First-principles data

1. Cd6S5Se (P1): GGA-PBEsol V/N 25.4 Å³/atom
2. ordered AlP$_{0.75}$As$_{0.25}$ (Cm), neutral arsenic interstitial, 48-atom cell, from the pure elements: r²SCAN energy of formation 3.95 eV
3. NbMoSSe$_{3}$ (P3m1): PBE+D3(BJ) unit-cell parameter a 3.311 angstrom, lattice parameter c 12.45 angstrom
4. BaSi$_{2}$ (I4$_{1}$/amd): GGA-PBEsol heat of formation -0.40 eV/atom; vs lab value: BaSi2 (Pnma): formation enthalpy = -36.6 kcal/mol (298 K)
5. CoNi (P4/mmm), (110) surface, 5.2 Å film: GGA-PBEsol mean NN distance 2.413 angstrom, distance between the top and bottom atomic planes of the slab 3.395 angstrom, minimum interatomic distance 2.409 angstrom
6. Ge$_{2}$SiC (Cm), gallium incorporated on the germanium sublattice (next to 3 C and 1 Ge), 6.25% Ga: GGA-PBEsol N(E) within ~0.4 eV of E$_{F}$ 0.187 states/eV per atom
7. ordered AlP$_{0.2}$As$_{0.8}$ (Imm2), (100) facet, 6.0 Å film: HSE06+D3(BJ) calculated E$_{g}$ (direct) 1.133 eV
8. Sn$_{5}$ZnO$_{6}$ (Pmm2), 2D sheet, 2 layers: r²SCAN+rVV10 (remark: doubtful) ionization energy 4.26 eV
9. Fe$_{2}$As (P4/nmm): GGA-PBEsol N(E) within ~0.2 eV of E$_{F}$ 0.988 states/eV per atom, spin polarization near E$_{F}$ -72.79 %, largest on-site spin moment 2.165 Bohr magnetons; vs lab value: ordered moment = 1.28 μB (for Fe, neutron diffraction)
10. Hf (Cmcm): revTPSS N(E) within ~0.4 eV of E$_{F}$ 0.895 states/eV per atom
11. ordered Sn$_{0.25}$Ge$_{0.25}$Si$_{0.5}$O$_{2}$ (P$\bar{1}$): GGA-PBE heat of formation -1.94 eV/atom
12. TiSnS$_{2}$Se$_{2}$ (P3m1), antimony incorporated on the titanium sublattice, 1 in 4: r²SCAN+D3(BJ) calculated widest DOS gap near the Fermi level E$_{F}$ 0.323 eV, calculated E$_{LUMO}$ − E$_{HOMO}$ 0.000 eV